| Crystal | Symmetry | Case | Method | Remark | Result | measured |
|---|---|---|---|---|---|---|
| YAlCO | R-3m | - | DFT (PBEsol) | - | electron effective mass m* 0.37 m₀ | - |
| ordered Al₀.₂₅In₀.₂₅Ga₀.₅As₀.₇₅Sb₀.₂₅ | Amm2 | - | DFT-LDA | - | highest Gamma-point phonon wavenumber of the calculated cell 329.8 cm⁻¹ | - |
| KMg₄SbBi₂ | P4/mmm | - | HLE17 | - | theoretical direct band gap 1.183 eV | - |
| Cs2KCuF6 | Fm-3m | -1.6% biaxial strain in the (111) plane | hybrid DFT (HSE06) | - | theoretical electronic band gap 4.2 eV | - |
| tetragonal ZrO₂ | - | - | evGW0@PBEsol | - | theoretical electronic band gap 5.9 eV | band gap 5.8 eV (tetragonal) |
| ZrSe₂ | P2₁/m | - | hybrid DFT (HSE06) | - | theoretical electronic band gap 1.3 eV | ZrSe2 (P-3m1): band gap 1.12 eV (single crystal, optical absorption) |
| AgCuAlGaTe4 | I-4 | - | DFT-LDA | - | bulk elastic modulus 57 GPa | - |
| LaYPd₂ | Fm-3m | - | PET-OMat-S (machine-learned potential) | without LO-TO splitting | highest phonon wavenumber at q = 0 (without LO–TO splitting) 131 cm⁻¹ | - |
| RbLi2As | R-3m | - | WC | - | theoretical direct band gap 0.364 eV | - |
| Sc₃Pb₂ | R-3m | - | PET-OMAD-S (machine-learned potential) | - | volume 26 A^3/atom | - |
| ordered Cd₀.₅Zn₀.₅SiSb₁.₅P₀.₅ | P1 | - | DFT (r2SCAN) | - | harmonic mean of the directional hole effective masses 0.157 m₀; mixing enthalpy with respect to I-4 CdZnSi₂P₄ and I-4 CdZnSi₂Sb₄ 28.63 meV atom⁻¹ | - |
| YPSe4 | P-1 | at 0.5 GPa | MACE-MPA-0+D3(BJ) (machine-learned potential) | - | lowest zone-center optical phonon frequency (negative if imaginary) 43.45 cm⁻¹ | - |
| CaZnHf₂O₆ | Imm2 | - | GW (G0W0 from PBEsol) | - | theoretical direct band gap 4.776 eV | - |
| 1T-MnO₂ | - | - | r2SCAN+rVV10 | - | largest atomic spin magnetic moment 2.713 μ_B | MnO2 (P42/mnm): ordered moment 2.34 μB (for Mn) |
| Mn₂FeIn | F-43m | - | rev-vdW-DF2+SOC | not the ground state | magnetic moment per atom 1.8 μB per atom | - |
| ordered Cd₀.₂₅Zn₀.₇₅Se₀.₇₅Te₀.₂₅ | Pmm2 | +1.2% uniaxial strain parallel to [010] | HISS+SOC | - | theoretical direct band gap 1.949 eV; E_strain 0.811 meV atom⁻¹; uniaxial stress (tension positive) 0.845 GPa | - |
| beta-Sn | I4₁/amd | ε = -3.6% along [100], all other strain components zero | DFT (r2SCAN) | without LO-TO splitting | highest phonon wavenumber at q = 0 (without LO–TO splitting) 141 cm⁻¹ | Sn (β-Sn, I41/amd): highest zone-centre phonon 126.6 cm⁻¹ (Γ5 mode, zero-pressure value of fit to pressure data, Raman spectroscopy) |
| orthorhombic BaSi₂ | - | -2% uniaxial strain parallel to [010] | MVS | - | theoretical direct band gap 1.286 eV | BaSi2 (Pnma): smallest direct gap 1.39 eV (film, 500 nm, 295 K, direct absorption edge from photocurrent spectrum) |
| B19 NbPt | - | - | DFT (r2SCAN) | - | volume 16 A^3/atom | - |
| Ni₄BC | P4/mmm | - | DFT (r2SCAN) | - | heat of formation 0.0 eV per atom | - |
| ordered Mg₀.₂₅Hg₀.₇₅O | P-43m | - | DFT (r2SCAN) | - | lowest zone-center optical phonon frequency (negative if imaginary) 27.83 cm⁻¹ | - |
| A15 Mo₃Sn | Pm-3n | - | DFT-LDA | - | near-Fermi-level density of states (DOS, window half-width ≈ 0.4 eV) 0.566 states/eV per atom | - |
| TiCrRu₅Ir | Amm2 | - | PBEsol+SOC | doubtful: it includes the strain energy of another functional's geometry | mixing enthalpy with respect to P4/mmm TiCrIr₆ and P4/mmm TiCrRu₆ -19.04 meV atom⁻¹ | - |
| ordered Mg₀.₂Hg₀.₈Se | I-4 | - | MACE-MPA-0 (machine-learned potential) | - | heat of formation -0.4 eV per atom | - |
| HgTe | F-43m | biaxially strained by -4.5% in the (001) plane | r2SCAN+SOC | - | E_strain 18.53 meV atom⁻¹; ⟨σ_∥⟩ (tension positive) -1.935 GPa | - |
| TaSe₂H | R3m | - | rVV10 | - | volume 18 A^3/atom | - |
| ordered InTe₀.₅Se₀.₅ | P-6m2 | - | rVV10 | - | volume 34 A^3/atom | - |
| Ti₂ZnGe | I4/mmm | - | hybrid DFT (HSE06) | - | lowest zone-center optical phonon frequency (negative if imaginary) 176.7 cm⁻¹ | - |
| ordered Cs₀.₅K₀.₂₅Rb₀.₂₅CaSb | I4mm | -0.5% uniaxial strain parallel to [100] | vdW-DF-cx | - | E_strain 0.101 meV atom⁻¹; uniaxial stress (tension positive) -0.163 GPa | - |
| YTlSe2 | P63/mmc | - | SCAN | - | volume 29 A^3/atom | - |
| LuAgSSe | R-3m | - | hybrid DFT (HSE06) | - | theoretical electronic band gap 2.3 eV | - |
| ordered Zr₀.₅Ti₁.₅Ge | I4mm | - | PET-MAD-S 1.6 (machine-learned potential) | without LO-TO splitting | highest phonon wavenumber at q = 0 (without LO–TO splitting) 324 cm⁻¹ | - |